DFT results

Crystal  Space group  System  Functional  Remark  Result  experimental value
Ba3Ac  P63/mmc  -  DFT-PBEsol  -  electronic density of states near the Fermi level (within about 0.4 eV) 1.685 states/eV per atom  -
orthorhombic PtSi(001)  Pnma  11.8 Å thin film  PET-OMat-S (machine-learned potential)  -  E<sub>surf</sub> 1.4 J/m2  -
ordered AlP<sub>0.5</sub>As<sub>0.5</sub>(11-20)  R3m  5.9 Å thin film  hybrid DFT (HSE06)  -  computed band gap 0.9 eV  -
AgCuAl3  P3m1  In substituting for Ag, 1 in 6  DFT (r2SCAN)  doubtful  ΔE<sub>sub</sub> 1.6 eV  -
ordered TiGeSe<sub>0.5</sub>S<sub>0.5</sub>  P4mm  neutral germanium-on-titanium antisite defect (Ge<sub>Ti</sub>) (next to 4 Ge, 1 S and 4 Se), vs. pure elements, 24 atoms/cell  DFT (LDA)  -  E<sub>form</sub> 3.7 eV  -
ordered Hf<sub>0.75</sub>Zr<sub>0.25</sub>O<sub>2</sub>  Pmm2  neutral oxygen vacancy (V<sub>O</sub>) (site 4 of 6), supercell size: 24 atoms  DFT (r2SCAN)  -  computed width of the largest electronic gap close to E<sub>F</sub> 2.682 eV; computed electronic gap between occupied and empty levels 1.268 eV  -
RuNiSi<sub>2</sub>(100)  P2<sub>1</sub>  9.1 Å thin film  hybrid DFT (HSE06)  -  computed band gap 0.0 eV  -
TlBiTe<sub>2</sub>(10-10)  R-3m  7.9 Å thin film  DFT-PBE  -  valence band maximum below the vacuum level 4.5 eV  -
Ti<sub>2</sub>NO  R-3m  neutral nitrogen self-interstitial (N<sub>i</sub>), vs. pure elements, 28 atoms/cell  DFT-PBEsol  -  E<sub>form</sub> 2.1 eV  -
Ga2Te2ClI  P2/m  -  PET-MAD-S 1.6+D3(BJ) (machine-learned potential)  -  polycrystalline shear modulus in the Voigt-Reuss-Hill approximation 8.28 GPa; modulus of elasticity (Hill average) 21.63 GPa; Poisson's ratio (Voigt–Reuss–Hill average) 0.306  -
BiSc<sub>2</sub>SbTe<sub>6</sub>  -  two-dimensional (2D) nanosheet  DFT-PBE  doubtful  valence band maximum below the vacuum level 5.2 eV  -
CdO  -  (001) surface slab, roughly 7 Å in thickness, outermost Cd sites occupied by Mn  DFT-PBE  -  vacuum work function 3.5 eV  -
ordered Sn<sub>1.5</sub>Ge<sub>0.5</sub>SiN<sub>4</sub>  Pm  -  DFT-PBEsol  -  lattice parameter a 8.126 Å; b 3.173 Å; c-axis length 8.274 Å  -
AgAl<sub>5</sub>  C2/m  -  MACE-MPA-0 (machine-learned potential)  -  polycrystalline shear modulus in the Voigt-Reuss-Hill approximation 21.79 GPa; modulus of elasticity (Hill average) 60.08 GPa; Poisson's ratio (Voigt–Reuss–Hill average) 0.379; polycrystalline P-wave velocity 5.248 km/s; isotropic aggregate V<sub>S</sub> 2.320 km/s; Debye temperature Θ<sub>D</sub> from the average sound velocity 305.6 K  -
KNaGeF<sub>6</sub>(110)  F-43m  8.8 Å thin film  DFT-PBE  -  computed minimum direct band gap 5.294 eV  -
BN  F-43m  (110) surface, 7.7 Å film  DFT-PBEsol  -  valence band maximum below the vacuum level 6.6 eV  -
La<sub>3</sub>YO<sub>6</sub>(11-20)  P3m1  3.8 Å thin film  DFT-PBE  doubtful: it includes the strain energy of another functional's geometry  E<sub>surf</sub> 0.9 J/m2  -
Sc<sub>2</sub>AlAs<sub>3</sub>(001)  Immm  11.5 Å thin film  DFT-PBEsol  -  vacuum work function 4.3 eV  -
corundum-type In2O3  R-3c  -  PET-OMat-S (machine-learned potential)  -  mean atomic volume 13 Å^3/atom  volume = 12.61 Å³/atom (diffraction)
ordered Hf<sub>1.5</sub>Zr<sub>1.5</sub>N<sub>2</sub>O<sub>3</sub>  Cm  -  r2SCAN+D3(BJ)-ATM  doubtful: it includes the strain energy of another functional's geometry  formation energy -3.0 eV atom⁻¹  -
cubic SrF2  Fm-3m  (111) surface, 13.3 Å film  DFT-PBEsol  -  computed minimum direct band gap 6.565 eV  -
TlGaSeTe  R3m  two-dimensional (2D) nanosheet, thickness of 2 layers  PBE+D3(BJ)  -  mean nearest-neighbour distance 2.657 Å; vertical distance between the top and bottom atoms 13.63 Å; average layer-to-layer distance 8.337 Å  -
wurtzite InN(11-20)  P6<sub>3</sub>mc  3.6 Å thin film  SevenNet-l3i5 (machine-learned potential)  -  E<sub>surf</sub> 1.0 J/m2  -
ordered Ba<sub>0.25</sub>Sr<sub>0.75</sub>F<sub>2</sub>  Pm-3m  -  PET-MAD-S 1.6+D3(BJ) (machine-learned potential)  -  polycrystalline shear modulus in the Voigt-Reuss-Hill approximation 34.80 GPa; modulus of elasticity (Hill average) 89.66 GPa; Γ-point frequency of the computational cell's topmost phonon branch 357.8 cm^-1; alloy formation enthalpy from the Fm-3m parent compounds BaF<sub>2</sub> and SrF<sub>2</sub> 14.37 meV/atom; Poisson's ratio (Voigt–Reuss–Hill average) 0.288; polycrystalline P-wave velocity 5.090 km/s  -
Fe2CoPd  P4/mmm  -  EAM (force field)  -  polycrystalline shear modulus in the Voigt-Reuss-Hill approximation 38.36 GPa; modulus of elasticity (Hill average) 106.4 GPa; elastic stiffness c11 223.8 GPa; elastic stiffness c12 127.2 GPa; elastic stiffness c13 158.8 GPa; elastic stiffness c33 152.0 GPa  -
HfTiSi(001)  Cmcm  8.6 Å thin film  DFT-PBEsol  -  electronic density of states near the Fermi level (within about 0.2 eV) 1.290 states/eV per atom  -
GaAl<sub>2</sub>PAs<sub>2</sub>(11-20)  P3m1  5.9 Å thin film  DFT-PBEsol  -  electron affinity (EA) 5.1 eV  -
MgMnS<sub>2</sub>  Pm  neutral interstitial copper (Cu<sub>i</sub>), vs. pure elements, 32 atoms/cell  DFT-PBE  -  E<sub>form</sub> 1.3 eV  -
Ta<sub>2</sub>W<sub>2</sub>Mo(010)  Fmm2  9.1 Å thin film  DFT-PBEsol  -  E<sub>surf</sub> 3.0 J/m2  -
LiRhAl<sub>2</sub>(110)  Fm-3m  8.5 Å thin film  DFT-PBE  -  vacuum work function 3.8 eV  -
ordered Hg<sub>0.5</sub>Zn<sub>0.5</sub>Se(10-10)  P6<sub>3</sub>mc  7.2 Å thin film  DFT-PBEsol  -  mean nearest-neighbour distance 2.448 Å; distance between the top and bottom atomic planes of the slab 6.185 Å; shortest nearest-neighbor distance 2.393 Å  -
BiTeI  P3m1  two-dimensional (2D) nanosheet, thickness 1 layer  r2SCAN+rVV10  -  cleavage energy E<sub>cl</sub> 0.2 J/m2  -